3R-MoSSe (R3m) by HSE06@PBE -> calculated VBM–CBM gap 1.11 eV [measured: MoSSe (P3m1): optical gap 1.68 eV (film, 1 layer, photoluminescence)]
FeTa₃ (Fm3̄m, no. 225), vanadium-for-Ta substitution (next to 4 Fe and 4 Ta), 1-in-24 replacement by PET-OMat-S (machine-learned potential) -> ΔE_sub 0.20 eV